DFT results

When AlAs (F-43m) is measured, the electron affinity is 3.5 eV (approximate value).
Task: estimate the HSEsol result for a (110)-oriented cubic aluminum arsenide surface (8.1 Å film).
Answer: EA 4.08 eV

Task: estimate the vdW-DF-cx result for NiRu (P4/mmm).
Answer: density of states within about 0.2 eV of the Fermi energy 1.337 states/eV per atom and mean carrier speed at the Fermi energy 3.829 10⁵ m/s

Task: estimate the PBEsol result for the point defect Ag_Mg (7-fold site) in magnesium antimonide (Mg3Sb2) (P-3m1) (1 in 18).
Answer: substitution energy E_sub 0.93 eV

Task: estimate the PBEsol result for a neutral H interstitial in rutile CrO2 (P42/mnm) (24-atom cell).
Answer: density of states within about 0.4 eV of the Fermi energy 0.313 states/eV per atom, spin polarisation of the electronic states near the Fermi level 96.40 %, total magnetization of the cell 17 μ_B and maximum spin magnetic moment on a single atom 2.193 μ_B

In experiments on FeBO3 (R-3c), the ordered moment is 4.7 μB (for Fe, at 77 K).
Task: estimate the PBEsol result for calcite-type ferric borate (remark: not the ground state).
Answer: spin polarisation of the electronic states near the Fermi level -41.11 % and maximum spin magnetic moment on a single atom 3.848 μ_B

Task: estimate the r2SCAN result for ScInAl4N6 (Cm) (remark: doubtful: it includes the strain energy of another functional's geometry).
Answer: energy relative to the composition-weighted average of InAl2N3 and ScAl2N3 in their Cm forms -0.533 meV/atom

Task: estimate the PBE result for the point defect Ga_Si in a sheet of GeCr2SiSe6 (1 in 4).
Answer: total magnetization of the cell 23 μ_B and maximum spin magnetic moment on a single atom 2.852 μ_B

Q: What does PBEsol give for a (010)-oriented InAl3As4 surface (Cm) (8.2 Å film)?
A: The average nearest-neighbour interatomic distance is 2.464 angstrom, the film thickness measured between the outermost atomic centers is 6.901 angstrom and the closest atom–atom distance is 2.426 angstrom.

Task: estimate the PBE result for a (11-20)-oriented Ga3Al2P5 surface (R3m) (5.8 Å film).
Answer: EA 5.00 eV

Task: estimate the MACE-MPA-0 (machine-learned potential) result for Sr3TaNb2O9 (P-3m1).
Answer: Hill shear modulus 75.31 GPa, Young's modulus (Voigt–Reuss–Hill average) 197.5 GPa, maximum phonon frequency at Γ (simulation cell) 677.5 cm⁻¹, energy relative to the composition-weighted average of SrTaO3 and SrNbO3 in their Pm-3m forms -7.705 meV/atom, ν (Hill average) 0.311 and longitudinal sound speed in the polycrystalline material 6.585 km s⁻¹

Q: What does LDA give for Cu6BrCl5 (P31m)?
A: The conduction-band effective mass is 0.24 m₀.

Q: What does PBEsol give for InBNSb (R3m)?
A: The density of states within about 0.4 eV of the Fermi energy is 0.123 states/eV per atom.

Task: estimate the PBEsol result for Ru2Ni2Cu (C2/m).
Answer: density of states within about 0.2 eV of the Fermi energy 1.158 states/eV per atom

Task: estimate the PBEsol result for a (100)-oriented Cu3In2AlO6 surface (C2/m) (5.1 Å film).
Answer: surface energy per unit area 1.34 J/m2

Q: What does WC give for FeCo2NiB4 (Amm2)?
A: The density of states within about 0.4 eV of the Fermi energy is 0.490 states/eV per atom, the spin polarisation of the electronic states near the Fermi level is -4.87 % and the maximum spin magnetic moment on a single atom is 0.651 μ_B.

Q: What does rev-vdW-DF2 give for the point defect Al_Pt (site 1 of 2) in Ti2Pt3Se10 (P-3m1) (11.1% Al)?
A: The density of states within about 0.4 eV of the Fermi energy is 0.293 states/eV per atom.

Q: What does PET-MAD-S 1.6 (machine-learned potential) give for the point defect Ta_Mo in W2MoSi6 (C222) (1 in 4)?
A: The substitution energy E_sub is 0.10 eV.

Q: What does BLYP give for a (010)-oriented surface of HZO (HfZrO4) (Pc) (15.1 Å film)?
A: The EA is 3.42 eV.

Task: estimate the PBE+rVV10L result for Hf9W4S (P63/mmc).
Answer: density of states within about 0.4 eV of the Fermi energy 0.820 states/eV per atom

Task: estimate the PBE result for Si3CSn2 (Imm2).
Answer: density of states within about 0.2 eV of the Fermi energy 0.132 states/eV per atom

Q: What does LDA give for a (100)-oriented SnSiGe2 surface (C2/m) (13.7 Å film, hydrogen-capped)?
A: The EA is 4.34 eV.

Q: What does PBEsol give for the point defect H_i^0 in HfTi5N6 (C2/m) (24-atom cell)?
A: The density of states within about 0.4 eV of the Fermi energy is 0.381 states/eV per atom.

Task: estimate the PBE result for Zr3Si3N8 (Pm).
Answer: mean bond length at the Zr site for 4-fold coordination 2.058 angstrom

Q: What does PBE give for a sheet of Hf2ZrSe6?
A: The valence band maximum below the vacuum level is 5.57 eV.